First-principles data

formula; space group; system; measured; theory; remark; result
alpha-PbF2; Pnma; (001) surface, 11.7 Å film; -; GGA-PBE; -; ionization potential (IP) 6.52 eV
(001)-oriented MnP-type nickel monosilicide surface; Pnma; 8.3 Å film; -; RPBE; doubtful: it includes the strain energy of another functional's geometry; surface energy 1.88 J/m^2
ordered Mg₀.₂₅Cd₀.₇₅O; Pm3̄m; -; -; PET-OMat-S (machine-learned potential); doubtful: the cell and its end members may not have kept one structure; MgO–CdO mixing energy (Fm3̄m endmembers as reference) 90.91 meV per atom
LaMn₂Si₂; I4/mmm; -; ordered moment 2.74 μB (for Mn, 4.2 K, neutron powder diffraction); BLYP; -; "density of states within about 0.2 eV of the Fermi energy 0.621 states/eV per atom; electron spin polarization in an energy window around EF -3.18 %; maximum local spin moment 1.754 μ_B"
PbGe; F-43m; -; -; DFT-LDA; -; "density of states within about 0.2 eV of the Fermi energy 0.199 states/eV per atom; average vF 8.062 10⁵ m/s"
(100)-oriented Li₂Sn₅ surface; P4/mbm; 5.1 Å film; -; GGA-PBEsol; -; density of states within about 0.2 eV of the Fermi energy 0.430 states/eV per atom
hcp Ag; P63/mmc; (11-20) surface, 8.8 Å film; -; MS2; doubtful; density of states within about 0.2 eV of the Fermi energy 0.203 states/eV per atom
ZrTiSi4; Amm2; neutral Si vacancy (site 2 of 4), 30-atom cell; -; r²SCAN+SOC; -; density of states within about 0.4 eV of the Fermi energy 0.279 states/eV per atom
Al₂BAs₃; P3m1; point defect As_Al⁰ (site 1 of 2), 24-atom cell, from the pure elements; -; MACE-MPA-0 (machine-learned potential); -; formation energy E_f 1.70 eV
(0001)-oriented hexagonal close-packed nickel surface; -; 14.1 Å film; -; r2SCAN meta-GGA; -; total magnetic moment per atom 0.70 μB/atom
(001)-oriented fcc technetium surface; -; 3.9 Å film; -; PBE+rVV10L; doubtful: it includes the strain energy of another functional's geometry; surface energy 3.21 J/m^2
AlB3P2As2; R3m; -; -; DFT-LDA; -; volume per atom 14.4 Å³ per atom
Ti2SiGe; C2/m; In substituting for Si, 25% In; -; r2SCAN meta-GGA; -; "cell length a 5.767 Å; b-axis length 7.675 Å; lattice parameter c 2.881 Å; doped-site bond distance d_avg, averaged over the 12 nearest neighbours 2.867 Å; per-atom volume change ΔV/V0 3.207 %"
HfTi2ZrSe7Te; -; sheet; -; GGA-PBEsol; -; mixing energy relative to isostructural Hf₃ZrSe₇Te and Ti₃ZrSe₇Te sheets 8.150 meV per atom
(100)-oriented ordered Ge₀.₅Si₀.₅O₂ surface; Cmmm; 9.2 Å film; -; WC; -; conduction band minimum below the vacuum level 5.63 eV
AlBN₂; -; 2D sheet; -; HSE06 hybrid DFT; -; computed energy band gap 4.52 eV
orthorhombic CaCl2; Pnnm; (001) surface, 10.3 Å film; -; r2SCAN meta-GGA; -; "mean nearest-neighbour (NN) spacing 2.668 Å; separation of the film's two opposite outermost atomic planes 8.462 Å; shortest interatomic contact 2.633 Å"
(110)-oriented CoPd surface; Pmmm; 4.2 Å film; -; GGA-PBEsol; -; total magnetic moment per atom 1.07 μB/atom
MgMn₆Al₂GaAs₃; P6̄m2; -; -; GGA-PBE; -; "density of states within about 0.4 eV of the Fermi energy 0.639 states/eV per atom; electron spin polarization in an energy window around EF -10.59 %; maximum local spin moment 2.177 μ_B; MgMn₆Ga₃As₃–MgMn₆Al₃As₃ mixing energy (P6̄m2 endmembers as reference) 2.282 meV per atom"
Ta3VO10; Amm2; Hf substituting for Ta (site 3 of 3), 1 in 9; -; GGA-PBEsol; -; substitution energy 0.60 eV
NbW₂MoSe₈; P6̄m2; point defect Bi_W, 25% Bi; -; rev-vdW-DF2; -; density of states within about 0.4 eV of the Fermi energy 0.325 states/eV per atom
CsCl-type nickel monoaluminide; -; point defect Pb_Al, 1 in 16; -; PET-OMAD-S (machine-learned potential); -; substitution energy 2.87 eV
CuAu-ordered Ga₀.₅Al₀.₅As; P4̄m2; -; -; r²SCAN+D3(BJ)-ATM; -; volume per atom 22.6 Å³ per atom
Ba2FeNbO6; P4/mmm; -; -; r2SCAN meta-GGA; not the ground state; "density of states within about 0.4 eV of the Fermi energy 0.101 states/eV per atom; electron spin polarization in an energy window around EF -42.21 %; maximum local spin moment 3.882 μ_B"